First-principles data

At the RPBE level, a (100)-oriented tetragonal SrCdSbF surface (P4/nmm) (6.6 Å thick film) shows an E_vac − E_VBM of 2.82 eV.

Experiment gives MgO (Fm-3m) an electron affinity of 1 eV. According to DFT (LDA), a (10-10)-oriented B4 magnesia surface (8.6 Å thick film) has an electron affinity χ of 2.95 eV.

At the DFT (LDA) level, a (11-20)-oriented rhombohedral GaAl3AsSb3 surface (R3m) (6.5 Å thick film) shows an E_vac − E_VBM of 5.02 eV.

According to DFT-PBEsol, Co_Fe in tetragonal LaFeSi (P4/nmm) (1 out of 8) has a near-Fermi-level density of states (DOS, window half-width ≈ 0.4 eV) of 0.788 states/eV per atom.

According to MACE-MPA-0 (machine-learned potential), Co_Mn (q = 0) in monoclinic MnCoSb6 (C2/m) (supercell size: 32 atoms, reference: pure elements) has a defect formation enthalpy ΔHf of -0.70 eV.

In experiments on SnO (P4/nmm), the electron affinity is 3.8 eV (printed film about 4 nm thick, UPS). At the PBEsol+D3 level, an isolated sheet of orthorhombic stannous oxide (Pmn21) (1L) shows an electron affinity χ of 2.84 eV.

Experimentally, Sb2Te3 (R-3m) has a volume of 31.24 Å³/atom (diffraction). According to DFT (LDA), rhombohedral antimony tritelluride (R-3m) has a volume per atom of 30.7 Å³/atom.

Measurements on TiO2 (rutile, P42/mnm) find an electron affinity of 4 eV (single crystal, vacuum-reduced n-type, derived using Au work function 4.9 eV, Au Schottky barrier height). At the PW91 level, a (001)-oriented rutile titania surface (P42/mnm) (4.5 Å thick film) shows an electron affinity χ of 4.18 eV.

According to DFT-PBEsol, trigonal Mg3Zn2CdS3Se3 (P31m) has a vL (polycrystal) of 4.675 km s⁻¹, an aggregate shear-wave velocity VS of 2.239 km s⁻¹ and a Debye temperature from elastic constants of 262.1 K.

According to DFT-PBEsol, trigonal Y3Si2I (P-3m1) has a lowest Γ-point phonon frequency excluding acoustic modes (imaginary reported as negative) of 69.78 cm-1.

At the DFT-PBE level, a (001)-oriented orthorhombic PtCu4 surface (Immm) (6.6 Å thick film) shows a surface energy of 1.65 J/m^2.

At the DFT-PBE level, a (110)-oriented tetragonal HfZrN2 surface (P4/mmm) (9.1 Å thick film) shows a near-Fermi-level density of states (DOS, window half-width ≈ 0.2 eV) of 0.433 states/eV per atom.

At the DFT-PBE level, the (0001) surface of Sr3CrN3 (P63/m) (5.3 Å film) (remark: doubtful) shows a surface energy of 0.59 J/m^2.

According to DFT-PBE, v_Sn (q = 0) (next to 1 Ge and 3 Si) in trigonal Sn2GeSi (P3m1) (36-atom simulation cell, -0.75% equibiaxial strain parallel to (0001)) has an avg. 1NN radial relaxation around the defect (+ outward, − inward) of -0.782 Å and a maximum host-atom displacement Δr_max of 2.587 Å.

At the DFT-PBE level, the (110) surface of PbTe (Fm-3m) (13.5 Å film) (remark: doubtful: it includes the strain energy of another functional's geometry) shows a surface energy of 0.24 J/m^2.

At the DFT-PBE level, monoclinic Ca2In2SbAs (Pm) (remark: doubtful: it includes the strain energy of another functional's geometry) shows an alloy formation enthalpy from the R3m parent compounds CaInSb and CaInAs of 8.365 meV/atom.